FeIn2 (space group P4/mmm) by r2SCAN => atomic volume 20.8 Å^3/atom
(111)-oriented Sn3Ge surface (space group P-4m2, no. 115) by r2SCAN+rVV10 => surface energy γ 0.82 J m-2
Nb4GaC2 (space group P6_3/mmc, no. 194) by PBEsol => atomic volume 14.0 Å^3/atom
titanite-type CaSi2O5 (space group C2/c) by r2SCAN+rVV10 => net magnetization 0.00 μB per atom
B20 PtAl by LDA => net magnetization 0.00 μB per atom
MgNi2F6 (space group P-31m, no. 162) by r2SCAN => atomic volume 10.8 Å^3/atom
SrCuSn2 (space group Cmcm) by r2SCAN => enthalpy of formation -0.47 eV atom⁻¹
TiSi2-type TiGe2 by r2SCAN => ρ_calc 6.76 g/cm3, signed distance to the hull of all other phases (positive above) 48 meV/atom, cohesion energy 4.54 eV atom⁻¹, density of states at the Fermi energy 0.33 per eV per atom; vs measured: density = 6.69 g/cm³ (TiSi2 type, X-ray)
TiWO4 (space group P2/m) by r2SCAN+U => ρ_calc 7.41 g/cm3, signed distance to the hull of all other phases (positive above) 13 meV/atom
(0001)-oriented α-Hf surface by r2SCAN => electron work function 4.46 eV; vs measured: Hf (P63/mmc): work function = 3.9 eV (commercially pure, 0.2-3% Zr)
(111)-oriented CrB-type ThIr surface by r2SCAN => electron work function 3.36 eV
Ge4S9 (space group Pca2_1, no. 29) by HSE06 => computed Eg (direct) 3.18 eV, computed band gap with SOC 3.18 eV
Sc3Zr5N8 (space group R-3m), interstitial C by r2SCAN (remark: with one N atom pushed out of its site) => single-atom carbon binding energy in the host -4.22 eV, volume occupied by a single inserted C atom 11.6 Å³
(02-21)-oriented TaNb2Be9 surface (space group R-3m, no. 166) by r2SCAN => surface energy γ 2.93 J m-2
epsilon-Cu3Sb by PBEsol => ρ_calc 9.06 g/cm3, signed distance to the hull of all other phases (positive above) 71 meV/atom, density of states at the Fermi energy 0.28 per eV per atom
(0001)-oriented PtS surface (space group R-3m, no. 166) by the study of adsorption in BEEF-vdW (on RPBE's structures) => Bayesian error estimate σ for the adsorption energy of oxygen (BEEF-vdW) 0.04 eV, BEEF-vdW ensemble spread in ΔE_ads(OOH) 0.25 eV, BEEF-vdW ensemble uncertainty in the adsorption energy difference between O and OOH 0.25 eV
Mg15BeB144N16 (space group R3m, no. 160) by r2SCAN => net magnetization 0.00 μB per atom
Sr3Sn4Bi (space group I4/mcm, no. 140) by r2SCAN+rVV10 => modulus of elasticity in shear 15 GPa, Young modulus 39 GPa
(111)-oriented P surface (space group C2/m, no. 12) by r2SCAN+rVV10 => surface energy γ 0.14 J m-2
AlVO3 (space group R-3, no. 148) by HSE06 => net magnetization 0.00 μB per atom
Y2In (space group Pnma, no. 62), neutral missing Y atom, Y-rich conditions by r2SCAN => formation enthalpy 1.40 eV
Ga3Ru(NO2)4(NO3)16 (space group C2, no. 5) by r2SCAN+rVV10 (remark: the magnetic order is undecided) => net magnetization 0.01 μB per atom
(210)-oriented Ta3Sb surface (space group Pm-3n, no. 223) by r2SCAN => surface energy γ 2.27 J m-2
Ag2Zn(SCN)4 (space group C2/c, no. 15) by r2SCAN+rVV10 => compression modulus 17 GPa
DyRh3B (space group Pm-3m, no. 221) by r2SCAN (remark: 4f moments left out; the magnetic order is undecided) => highest magnetic moment on any atom 0.19 Bohr magnetons, net magnetization 0.09 T, absolute spin polarisation at the Fermi level 3 %, E(lowest non-FM order) − E(FM) 2 meV per magnetic atom
CsCl-type VFe by r2SCAN => modulus of elasticity in shear 94 GPa, Young modulus 221 GPa; vs measured: shear modulus = 65.6 GPa (ultrasonic pulse-echo)
Y2PdAg (space group Fm-3m) by r2SCAN => net magnetization 0.00 μB per atom
K2PdC2 (space group P-3m1), (11-20) surface by r2SCAN => surface energy γ 0.40 J m-2
SrWO4 (space group P4/nbm, no. 125) by r2SCAN => atomic volume 14.6 Å^3/atom
(010)-oriented Y3Ni surface (space group Pnma, no. 62) by RPBE (remark: on (010), with the saddle 0.49 eV below the gas) => dissociative adsorption barrier of gas-phase H2O (RPBE) 0.00 eV
(021)-oriented PbBi3S6 surface (space group Cmc2_1, no. 36) by r2SCAN+rVV10 => surface energy γ 0.32 J m-2
La7LuTa8O8N16 (space group Cm, no. 8) by HSE06 => enthalpy of formation -2.03 eV atom⁻¹